First-principles data

FeCr2S4 [Fd-3m] | DFT-PBEsol (remark: not the ground state) | volume per atom 16.4 Å3/atom; vs measured: volume 17.85 Å³/atom (diffraction)
MnFe$_3$Pt$_{12}$ [No. 229] | MACE-MPA-0 (machine-learned potential) (remark: not the ground state; without LO-TO splitting) | highest phonon wavenumber at q = 0 (without LO–TO splitting) 196 cm⁻¹